TiTa2Nb3N6 in P3m1, +0.8% biaxial strain in the (0001) plane
functional: r2SCAN meta-GGA
cell volume per atom: 10.8 Å³/atom

Mn2InB2 in Cmmm
functional: DFT (PBEsol)
cell volume per atom: 10.2 Å³/atom

InGaAlN3 in P3m1, (11-20) biaxial strain, ε = +1.5%
functional: SCAN
cell volume per atom: 10.3 Å³/atom

IrIn in Pm-3m
functional: PET-OMat-S (machine-learned potential)
cell volume per atom: 17.2 Å³/atom

cubic BaZrO3 in Pm-3m, -2.4% uniaxial strain along [111]
functional: DFT (PBEsol)
cell volume per atom: 14.6 Å³/atom
measured: unstrained BaZrO3 (Pm-3m): volume 14.73 Å³/atom (diffraction)

TcO2 in P42/mnm
functional: DFT (PBEsol)
cell volume per atom: 10.4 Å³/atom

Ag4Cr3AlO8 in C2/m
functional: PBE+U
cell volume per atom: 11.6 Å³/atom

NbSiC2 in P3m1
functional: PET-OMat-S (machine-learned potential)
cell volume per atom: 12.4 Å³/atom

LiBaP in P-62m
functional: PBE+D3(BJ)
cell volume per atom: 25.0 Å³/atom

Ga2Al3P3As2 in Cm
functional: GFN1-xTB (tight binding)
cell volume per atom: 22.0 Å³/atom

Ta2MoCo9 in R-3m
functional: EAM (force field)
cell volume per atom: 12.2 Å³/atom

Sr3Bi2O8 in R-3m
functional: PET-MAD-S 1.6 (machine-learned potential)
cell volume per atom: 17.0 Å³/atom

InAl5P2As4 in Pmm2
functional: PET-OMat-S (machine-learned potential)
cell volume per atom: 23.5 Å³/atom

2H-WTe2
functional: r2SCAN+rVV10+SOC
cell volume per atom: 25.7 Å³/atom

GeCN2O in P21
functional: PET-MAD-S 1.6 (machine-learned potential)
cell volume per atom: 9.5 Å³/atom

ordered Ge0.125Si0.875 in I-42m
functional: r2SCAN meta-GGA
cell volume per atom: 20.4 Å³/atom